DFT results

| Crystal | Space group | Case | Theory | Remark | Result | experiment |
|---|---|---|---|---|---|---|
| SrMg₂P₂O₈ | P3̄ | - | LDA | - | theoretical minimum direct band gap 4.771 eV | - |
| Cu₂SiS₃ | Imm2 | (010)-plane biaxial strain: -1.5% | DD-PBE0 | - | theoretical minimum direct band gap 1.253 eV | unstrained Cu2SiS3 (Cc): band gap = 2.56 eV (powder) |
| LiVTe₂ | P6₃/mmc | (0001) plane strained biaxially by +2%, remaining dimensions unchanged | HSE06 | - | theoretical minimum direct band gap 0.469 eV; energy difference ΔE with respect to the unstrained lattice 7.351 meV per atom; mean in-plane stress σ_∥ (positive = tensile) 2.700 GPa | - |
| KPd₂H | Fd3̄m | - | LDA | doubtful: the gap is so narrow that the bands may be crossed or inverted | theoretical minimum direct band gap 0.639 eV | - |
| CaMg₂NBi | P4/mmm | - | mTASK | - | theoretical minimum direct band gap 0.872 eV | - |
| Sr4AsI5 | C2/m | - | DSH | - | theoretical minimum direct band gap 3.638 eV | - |
| GaSc₄InN₆ | P3m1 | - | AM05 | - | theoretical minimum direct band gap 0.971 eV | - |
| CsCl | P6₃/mmc | - | PBEsol | - | theoretical minimum direct band gap 4.933 eV | CsCl (Pm-3m): band gap = 8.3 eV |
| Ba₂LaTaO₆ | C2/m | (001)-plane biaxial strain: -1% | evGW0@r2SCAN | - | theoretical minimum direct band gap 5.545 eV | - |
| Na2CdSnO4 | I-4 | - | TASK | - | theoretical minimum direct band gap 3.311 eV | - |
| BaSnF₆ | R3̄m | - | vdW-DF3-opt1 | - | theoretical minimum direct band gap 5.054 eV | - |
| BaAl₂Se₂Te₂ | Cccm | -1% axial strain in the [100] direction | MVS | - | theoretical minimum direct band gap 3.330 eV | - |
| RbNa2SbO4 | I-42m | +3% biaxial strain in the (001) plane, other dimensions held | PBEsol | - | theoretical minimum direct band gap 2.606 eV | - |
| LaAl₂GaN₄ | Pmm2 | - | r2SCAN+D3(BJ) | - | theoretical minimum direct band gap 2.011 eV | - |
| MgZn₂O₃ | I4/mmm | (001) plane strained biaxially by +2.25%, remaining dimensions unchanged | HSE06 | - | theoretical minimum direct band gap 4.034 eV | MgZn2O3 (alloy, P63mc): band gap = 3.99 eV (film, optical transmission) |
| K3LuV2O8 | P-3m1 | - | PBEsol | - | theoretical minimum direct band gap 3.475 eV | - |
| SiC | C2/m | -1.2% uniaxial strain along [100] | HSE06 | - | theoretical minimum direct band gap 1.620 eV; energy difference ΔE with respect to the unstrained lattice 2.149 meV per atom; σ_uniaxial (tensile > 0) -5.379 GPa | unstrained SiC (3C, F-43m): smallest direct gap = 6.0 eV (298 K) |
| CaSe | R3m | in the SrSe lattice | MS-PBEl | - | theoretical minimum direct band gap 2.936 eV | unstrained CaSe (phase not stated): smallest direct gap = 4.9 eV (2 K, at X) |
| C₂Cl₄S₂ | P2₁/c | at 3 GPa | evGW0@PBEsol | - | theoretical minimum direct band gap 4.989 eV | - |
| MgGaAlO₄ | R3m | - | GW (G0W0 from r2SCAN) | - | theoretical minimum direct band gap 5.500 eV | - |
| Cu₂ZnSiSeSTe₂ | Cm | - | r2SCAN+D3(BJ)-ATM | - | theoretical minimum direct band gap 0.479 eV | - |
| chalcopyrite ZnSiAs₂ | I4̄2d | at 0.5 GPa | HSE06 | - | theoretical minimum direct band gap 1.786 eV | ZnSiAs2 (chalcopyrite, I-42d) at ambient pressure: smallest direct gap = 2.13 eV (298 K) |
| Ag2MgSiTe4 | I-42m | - | PBE0 | - | theoretical minimum direct band gap 2.000 eV | - |
| MgCd₂HgS₄ | Pm | -1.2% axial strain in the [001] direction | HSE06 | - | theoretical minimum direct band gap 2.139 eV | - |
| CsRb₂InBr₄ | P2/m | uniaxial strain ∥ [010]: +3.6%, transverse dimensions constant | TASK | - | theoretical minimum direct band gap 5.011 eV | - |
| Sc₄AlN₅ | Immm | - | LDA | doubtful: the gap is so narrow that the bands may be crossed or inverted | theoretical minimum direct band gap 0.661 eV | - |
| GaAl₂P₃ | Imm2 | uniaxial strain ∥ [100]: +2%, transverse dimensions constant | r2SCAN | - | theoretical minimum direct band gap 2.280 eV | - |
| chalcopyrite ZnGeAs₂ | - | -3% axial strain in the [100] direction | GW (G0W0 from HSE06) | - | theoretical minimum direct band gap 1.257 eV | unstrained ZnGeAs2 (chalcopyrite, I-42d): band gap = 1.15 eV (300 K) |
| Cs₂BaCaZnSe₄ | Cm | (010) plane strained biaxially by +3%, remaining dimensions unchanged | HSE06 | - | theoretical minimum direct band gap 2.518 eV | - |
| InAlPSb | P2221 | on the lattice of InAlAsSb | HSE06 | - | theoretical minimum direct band gap 0.802 eV | - |
| CuAgZnSiSTe₃ | P1 | (001)-plane biaxial strain: -1.6% | HSE06 | - | theoretical minimum direct band gap 1.182 eV; energy difference ΔE with respect to the unstrained lattice 2.731 meV per atom; mean in-plane stress σ_∥ (positive = tensile) -1.064 GPa | - |
| Rb₂TlInBr₄ | P2/m | in the K₂TlInBr₄ lattice | evGW@r2SCAN | - | theoretical minimum direct band gap 4.846 eV | - |